{"formula": "rhombohedral Li2CdZnP2", "sg": "R3m", "xc": "MACE-MPA-0 (machine-learned potential)", "volume [Å³/atom]": 17.5}
{"formula": "CoNiSi4", "sg": "Pmmn", "xc": "MACE-MPA-0 (machine-learned potential)", "volume [Å³/atom]": 13.2}
{"formula": "alpha-PbO2-type germanium dioxide", "xc": "rigid-ion Morse (force field)", "volume [Å³/atom]": 9.3, "observed": "GeO2 (P42/mnm): volume 9.20 Å³/atom (diffraction)"}
{"formula": "monoclinic SrSnO2", "sg": "P21/c", "xc": "GGA-PBEsol", "volume [Å³/atom]": 16.9}